Simulation summary

Calculations on a (110)-oriented surface of cubic diamond (C) (5.1 Å film with H-terminated surfaces) with GGA-PBEsol yield an ionization energy of 3.49 eV.

With r²SCAN+D3(BJ), we obtain for the (100) surface of GaAl2P3 (I-4m2) (7.8 Å film) an ionization energy of 5.93 eV.

With vdW-DF-C09, we obtain for Bi4PO4Cl (010) (No. 12) (3.8 Å slab) an ionization energy of 4.24 eV.

With HSE06@PBE, we obtain for the (010) surface of BaSeS (Cc) (7.4 Å film) an ionization energy of 4.42 eV.

Calculations on Zn2STe (11-20) (No. 156) (4.0 Å slab) with PBEsol+D3(BJ) yield an ionization energy of 5.88 eV.

With HSE06@PBE, we obtain for a thin (0001)-oriented layer of MgO (with a thickness of about 11 Å) an ionization energy of 6.86 eV.

With PBEsol0, we obtain for InAlSbAs (11-20) (No. 156) (15.3 Å slab) an ionization energy of 5.61 eV.

With HSE03, we obtain for wolframite-type ScTaO4 (001) (10.1 Å slab) an ionization energy of 7.55 eV.

Calculations on an ultrathin sheet of H4CdZnO4 (No. 10) (1 ML) with rev-vdW-DF2 yield an ionization energy of 4.36 eV.

Calculations on SnGe (110) (No. 216) (8.8 Å film with H-terminated surfaces) with r²SCAN+rVV10 yield an ionization energy of 4.69 eV.

With GGA-PBE, we obtain for the (110) surface of HfSnS4 (I41/a) (8.8 Å film) an ionization energy of 6.00 eV.

With GGA-PBE, we obtain for a sheet of WMo2S6 an ionization energy of 5.85 eV.

Calculations on Cd3S2Te (11-20) (No. 164) (8.0 Å slab) with GGA-PBE yield an ionization energy of 5.07 eV.

With DFT-LDA, we obtain for an ultrathin sheet of ZrTiS6 (remark: doubtful) an ionization energy of 5.95 eV.

Calculations on BaGa2As2 (010) (No. 14) (20.2 Å slab) with PBE0@PBE yield an ionization energy of 4.85 eV.

Calculations on GaAlN2 (11-20) (No. 156) (4.8 Å slab) with GGA-PBEsol yield an ionization energy of 5.52 eV.

Calculations on a thin (11-20)-oriented layer of Y2ScAlO6 (with a thickness of about 8 Å) with GGA-PBEsol yield an ionization energy of 6.09 eV.

Calculations on an ultrathin sheet of β-GaSe (No. 194) (N = 3 layers) with PBEsol+D3(BJ)+SOC yield an ionization energy of 5.31 eV. In experiments on GaSe (P-6m2), the ionisation energy is 5.4 eV (ultraviolet photoemission in ultrahigh vacuum).

With PBEsol+D3(BJ), we obtain for Hg2MgSeTe2 (100) (No. 119) (9.2 Å slab) an ionization energy of 5.36 eV.

Calculations on a sheet of BiIn2SbTe6 (Cm) (1 layer) with r²SCAN+rVV10 (remark: doubtful) yield an ionization energy of 5.34 eV.

With GGA-PBE, we obtain for Cd5S4Se (11-20) (No. 160) (4.2 Å slab) an ionization energy of 5.96 eV.

With vdW-DF-C09, we obtain for an ultrathin sheet of SiV2MoO10 (No. 81) (N = 2 layers) an ionization energy of 8.30 eV.

Calculations on an ultrathin sheet of CdMnBr3Cl with GGA-PBEsol yield an ionization energy of 6.05 eV.

With DFT-LDA, we obtain for an ultrathin sheet of BN (No. 187) (N = 2 layers) (remark: doubtful) an ionization energy of 6.14 eV.

With PBE+D3(BJ), we obtain for an ultrathin sheet of HfPtSSe3 (No. 6) (N = 2 layers) (remark: doubtful) an ionization energy of 5.20 eV.

Calculations on an ultrathin sheet of Hf4ZrS10 (No. 12) (N = 2 layers) with PBE+D3(BJ) yield an ionization energy of 6.34 eV.

Calculations on InGaS3 (11-20) (No. 161) (6.4 Å slab) with HSE06@PBE yield an ionization energy of 6.90 eV.

With HSE06@PBE, we obtain for MgZnSSe (11-20) (No. 156) (4.0 Å slab) an ionization energy of 7.03 eV.

Calculations on the (100) surface of GeSiO4 (Pmn21) (4.2 Å film) with GGA-PBE yield an ionization energy of 6.95 eV.

With HSE06@PBE, we obtain for the (100) surface of GeSi5 (I-4m2) (5.8 Å film, hydrogen-capped) an ionization energy of 5.19 eV.

With DFT-LDA, we obtain for a (0001) film of Si3N4 (about 7 Å thick) an ionization energy of 5.99 eV.

With HSE, we obtain for an ultrathin sheet of WMoS4 (remark: doubtful: the step to a band edge, which was taken from another method's bands, may not hold here) an ionization energy of 6.17 eV.